Computed values

Task: estimate the rev-vdW-DF2 result for Pb₂CdH₆ in I4/mmm, No. 139.
Answer: E_form 0.5 eV per atom

Q: What does r²SCAN give for a freestanding sheet of ScInSe₂Te (remark: doubtful)?
A: The electron affinity is 5.4 eV.

Q: What does GGA-PBE give for TiO₂ (titanium dioxide) in P3₂21, No. 154?
A: The E_form is -3.0 eV per atom.
Measurements on TiO2 (P42/mnm) find a formation enthalpy of -943.9 kJ/mol (298 K, CODATA review of thermochemical data).

Q: What does HSE06@PBE give for cubic Sr₂ZnMoO₆?
A: The theoretical band gap is 4.0 eV.
When Sr2ZnMoO6 (I4/m) is measured, the band gap is 2.7 eV (powder, diffuse reflectance).

Q: What does r2SCAN+rVV10 give for MoSeTe in P3̄m1, No. 164?
A: The theoretical band gap is 0.4 eV.

Task: estimate the GGA-PBEsol result for Pt₃In₅Al in P3m1, No. 156 (-1% [0001] uniaxial strain).
Answer: density of states within about 0.2 eV of the Fermi energy 0.383 states/eV per atom and applied uniaxial stress (σ > 0 for tension) -0.938 GPa

Q: What does SCAN give for MgBe₄Au₃ in R3, No. 146?
A: The density of states within about 0.2 eV of the Fermi energy is 0.183 states/eV per atom.

Task: estimate the MACE-MPA-0+D3(BJ) (machine-learned potential) result for Hf2ZrS6 in P-3m1.
Answer: cell volume per atom 22 Å^3/atom

Task: estimate the GGA-PBE result for ScBi₂TiO₆ in R3, No. 146 (-1.5% (0001) biaxial strain) (remark: doubtful).
Answer: density of states within about 0.2 eV of the Fermi energy 0.336 states/eV per atom

Q: What does GGA-PBEsol give for InGaP₂ in P3m1, No. 156?
A: The cell volume per atom is 23 Å^3/atom.

Q: What does SCAN give for TiCO4 in P63mc (remark: doubtful: it includes the strain energy of another functional's geometry)?
A: The E_form is -2.2 eV per atom.

Task: estimate the PET-MAD-S 1.6 (machine-learned potential) result for MgZn₂O₃ in P3m1, No. 156 (+1.5% (0001) biaxial strain).
Answer: cell volume per atom 12 Å^3/atom